gallium oxychloride, nanosheet | HSE06@PBE | ionization potential 8.9 eV
ordered Cd0.5Zn0.5Cl2 in #12 | PET-MAD-S 1.6+D3(BJ) (machine-learned potential) | volume 23 Å³ per atom
ordered GaP0.8As0.2 in #44 | SevenNet-l3i5 (machine-learned potential) | bulk modulus 70 GPa
w-boron nitride in #186, ε_[0001] = +0.5%, uniaxial | PBEsol | volume 6 Å³ per atom [lab value: unstrained BN (F-43m): volume 5.91 Å³/atom (diffraction)]